Simulation summary

| crystal | space group | system | functional | remark | result | measured |
|---|---|---|---|---|---|---|
| CdZnTe2 | P3m1 | As substituting for Te (next to 3 Cd and 1 Zn), 5.56% As | DFT (PBE) | - | theoretical widest DOS gap near the Fermi level E_F 0.600 eV; theoretical E_gap (HOMO-LUMO) 0.000 eV | - |
| PdP2 | C2/c | Si substituting for P, 6.25% Si | DFT-LDA | - | theoretical widest DOS gap near the Fermi level E_F 0.261 eV; theoretical E_gap (HOMO-LUMO) 0.000 eV | undoped PdP2 (C2/c): band gap = 0.65 eV |
| GaAlAs2 | P3m1 | - | DFT (PBEsol) | - | theoretical widest DOS gap near the Fermi level E_F 0.820 eV; theoretical E_gap (HOMO-LUMO) 0.820 eV | - |
| sphalerite-type CdSe | - | substitutional Mn impurity at the Cd site, dopant: Mn, 25% | HSE06 hybrid DFT | - | theoretical widest DOS gap near the Fermi level E_F 1.492 eV; theoretical E_gap (HOMO-LUMO) 1.492 eV; total magnetization of the cell 5 μ_B; maximum local spin moment 4.458 μ_B | undoped CdSe (zincblende, F-43m): band gap = 1.7 eV (300 K) |
| tetragonal Zn2SeTe | P-4m2 | substitutional Sb impurity at the Te site, substituted fraction x = 1/8 | DFT (PBE) | - | theoretical widest DOS gap near the Fermi level E_F 0.846 eV; theoretical E_gap (HOMO-LUMO) 0.000 eV | undoped ZnSe0.5Te0.5 (alloy, F-43m): band gap = 2.3 eV |
| trigonal HfSSe | P3m1 | substitutional P impurity at the S site, (0001)-oriented, in-plane biaxial strain of +1.5%, 1 of 9 sites doped | DFT-LDA | - | theoretical widest DOS gap near the Fermi level E_F 0.353 eV; theoretical E_gap (HOMO-LUMO) 0.000 eV | - |
| tetragonal HfZrO4 | P-4m2 | substitutional Bi impurity at the Zr site, substituted fraction x = 1/4 | DFT (PBE) | - | theoretical widest DOS gap near the Fermi level E_F 3.274 eV; theoretical E_gap (HOMO-LUMO) 0.192 eV | - |
| orthorhombic ZrO2 | Pnma | - | HSE06@PBE | - | theoretical widest DOS gap near the Fermi level E_F 6.194 eV; theoretical E_gap (HOMO-LUMO) 6.194 eV | ZrO2 (phase not stated): band gap = 5.8 eV (indirect) |
| B1 CsF | - | - | HSE06@PBE | - | theoretical widest DOS gap near the Fermi level E_F 7.270 eV; theoretical E_gap (HOMO-LUMO) 7.270 eV | band gap = 9.9 eV (rocksalt) |
| Si | - | - | HSE06 hybrid DFT | - | theoretical widest DOS gap near the Fermi level E_F 1.212 eV; theoretical E_gap (HOMO-LUMO) 1.212 eV | band gap = 1.11 eV (diamond, 298 K) |
| monoclinic Ga3Al4P2As5 | Cm | - | DFT-LDA | - | theoretical widest DOS gap near the Fermi level E_F 1.386 eV; theoretical E_gap (HOMO-LUMO) 1.386 eV | - |
| NbN | I41md | - | HSE06 hybrid DFT | - | theoretical widest DOS gap near the Fermi level E_F 0.950 eV; theoretical E_gap (HOMO-LUMO) 0.950 eV | NbN (phase not stated): band gap = 0 eV (a metal, no gap) |
| monoclinic Y2Sc2AlN5 | Cm | - | optB86b-vdW | - | theoretical widest DOS gap near the Fermi level E_F 0.464 eV; theoretical E_gap (HOMO-LUMO) 0.464 eV | - |
| LiAlS2 | R3m | - | PBE0 | - | theoretical widest DOS gap near the Fermi level E_F 3.425 eV; theoretical E_gap (HOMO-LUMO) 3.425 eV | - |
| monoclinic Ge3Si3N8 | C2 | substitutional In impurity at the Si site (site 1 of 2), substituted fraction x = 1/6 | DFT-LDA | - | theoretical widest DOS gap near the Fermi level E_F 2.295 eV; theoretical E_gap (HOMO-LUMO) 0.000 eV | - |
| CaS | R-3m | Cl substituting for S, under +1.2% of biaxial strain in the (111) plane, 1 in 16 | DFT (PBE) | - | theoretical widest DOS gap near the Fermi level E_F 2.419 eV; theoretical E_gap (HOMO-LUMO) 0.000 eV | undoped CaS (Fm-3m): band gap = 4.41 eV |
| trigonal MgF2 | P3121 | substitutional O impurity at the F site, dopant: O, 5.56% | DFT (PBEsol) | - | theoretical widest DOS gap near the Fermi level E_F 3.974 eV; theoretical E_gap (HOMO-LUMO) 0.723 eV | undoped MgF2 (P42/mnm): band gap = 12.4 eV (reflectance) |
| PbSi5C6 | Pm | neutral Si-on-C antisite (site 3 of 6), 24-atom cell | r2SCAN meta-GGA | - | theoretical widest DOS gap near the Fermi level E_F 0.358 eV; theoretical E_gap (HOMO-LUMO) 0.358 eV | - |
| 2H-MoSe2 | - | +3% biaxial strain in the (0001) plane | B3LYP | - | theoretical widest DOS gap near the Fermi level E_F 1.588 eV; theoretical E_gap (HOMO-LUMO) 1.588 eV | unstrained MoSe2 (2H, P63/mmc): band gap = 1.08 eV (300 K, photocurrent spectroscopy) |
| tetragonal PbSe | I4/mmm | substitutional Au impurity at the Pb site, 25% Au doping, +1% biaxial strain in the (001) plane | DFT (PBE) | - | theoretical widest DOS gap near the Fermi level E_F 0.278 eV; theoretical E_gap (HOMO-LUMO) 0.000 eV | undoped PbSe (phase not stated): band gap = 0.27 eV (bulk) |
| monoclinic MgSiO3 | C2/m | substitutional Cu impurity at the Mg site, substituted fraction x = 1/6 | HSEsol | doubtful | theoretical widest DOS gap near the Fermi level E_F 3.934 eV | undoped MgSiO3 (enstatite, Pbca): band gap = 8.8 eV (300 K, normal-incidence specular reflectance) |
| trigonal Zn3SSeTe | P3m1 | neutral interstitial S, 36-atom simulation cell | r2SCAN meta-GGA | - | theoretical widest DOS gap near the Fermi level E_F 0.791 eV; theoretical E_gap (HOMO-LUMO) 0.791 eV | - |
| tetragonal Na2Li2Ba3SrH12 | P-4m2 | substitutional Mg impurity at the Li site, substituted fraction x = 1/4 | PBE+D3(BJ) | - | theoretical widest DOS gap near the Fermi level E_F 1.839 eV; theoretical E_gap (HOMO-LUMO) 0.000 eV | - |
| NaOH | Pbcm | - | r2SCAN meta-GGA | - | theoretical widest DOS gap near the Fermi level E_F 4.255 eV; theoretical E_gap (HOMO-LUMO) 4.255 eV | - |